First-principles data

InCu2Hf, film, in (110) orientation,, about 9 Å thick | TM | density of states within about 0.2 eV of the Fermi level: 0.458 states/eV per atom
triclinic KCN6O2 in P-1, no. 2 | HISS (remark: doubtful) | hole mass (harmonic mean over directions): 2.881 m_e
orthorhombic Cu8Pd3NiSi4 in Immm, no. 71 | PET-OMat-S (machine-learned potential) | highest zone-centre vibration of the computed cell: 335.2 cm⁻¹
LuOBr in R-3m | PET-OMAD-S+D3(BJ) (machine-learned potential) | volume: 18.6 Å³/atom [lab value: LuOBr (P4/nmm): volume = 19.73 Å³/atom (293 K, diffraction)]
rhombohedral Ni3PtO6 in R3, no. 146, Co_Ni defect (site 3 of 3), 1 in 12 | r2SCAN+rVV10 | substitution energy: -0.05 eV
tetragonal Au2MnNb in P4/mmm, no. 123, neutral Nb_i defect, 32-atom cell, from the pure elements | DFT (PBEsol) (remark: doubtful) | formation energy: 3.83 eV
rhombohedral Ga2Ru3V3(11-20) in R3m, no. 160, 6.3 Å film | DFT (r2SCAN) | work function: 4.61 eV
monoclinic SnGe3Si10 in Cm, no. 8, neutral V_Ge defect (site 1 of 3), 28-atom cell | DFT (r2SCAN) | computed gap between filled and empty levels: 0.000 eV
trigonal Sn5Ge7 in P3, no. 143, B_Ge defect (next to 4 Sn), 1 in 21 | DFT (LDA) | density of states within about 0.4 eV of the Fermi level: 0.143 states/eV per atom
tetragonal ZnZr4Hf in P4/mmm, no. 123 | SOGGA | computed band gap: 0.00 eV
tetragonal Al2PdFe(110) in P4/mmm, no. 123, 6.2 Å film | PBEsol+DMFT | computed band gap: 0.00 eV
RuRhNi3 in Cm | DFT (r2SCAN) | density of states within about 0.4 eV of the Fermi level: 1.394 states/eV per atom
Ag4Zr, film, in (001) orientation,, about 14 Å thick ({110} on the underlying cubic axes), with Au for the outermost Ag | HSE12+SOC | computed band gap: 0.00 eV
CdFe2O4 in I41/amd, neutral F interstitial, 28-atom cell | PBEsol+DMFT | largest lasting moment of a d shell in the paramagnet: 4.731 μB | largest instantaneous moment of a d shell: 4.755 μB
Sr2CuFeO3S in P4/nmm, (100) surface, 3.8 Å film | DFT (r2SCAN) | surface energy: 0.84 J/m2
trigonal Ba2SeH2 in P-3m1, no. 164 | DFT (PBEsol) | volume: 26.2 Å³/atom
Sc2Fe3Si in P63/mmc, (10-10) surface, 8.5 Å film | DFT (PBEsol) | magnetic moment: 0.79 μB/atom
cubic Cd2AgCe(110) in Fm-3m, no. 225, 5.0 Å film | DFT (r2SCAN) | density of states within about 0.2 eV of the Fermi level: 2.071 states/eV per atom | spin polarisation near the Fermi level: 75.93 % | largest spin moment on one atom: 0.918 μB
monoclinic AuV(010) in P21/m, no. 11, 8.2 Å film | HSEsol+SOC | computed band gap: 0.00 eV
tetragonal NaRb5O2Te in P4/mmm, no. 123, neutral V_Te defect, 36-atom cell, from the pure elements | hybrid DFT (HSE06) (remark: doubtful: it includes the strain energy of another functional's geometry) | formation energy: 3.67 eV
Ru2NiAgAl6 in Amm2, neutral Ni-on-Ru antisite (next to 9 Al, 1 Ni and 4 Ru), 30-atom cell | hybrid DFT (HSE06) | density of states within about 0.4 eV of the Fermi level: 0.203 states/eV per atom
PdAuSnSb in P3m1, (11-20) surface, 6.3 Å film | DFT (r2SCAN) | work function: 4.56 eV
hexagonal Al5GaSrBa4 in P-6m2, no. 187, neutral V_Al defect (6-fold site), 33-atom cell, from the pure elements | hybrid DFT (HSE06) (remark: doubtful: it includes the strain energy of another functional's geometry) | formation energy: 1.48 eV
tetragonal Ir2Nb5Ta in P-4m2, no. 115, neutral Ir_Ta defect, 32-atom cell, from the pure elements | hybrid DFT (HSE06) (remark: doubtful: it includes the strain energy of another functional's geometry) | formation energy: 0.32 eV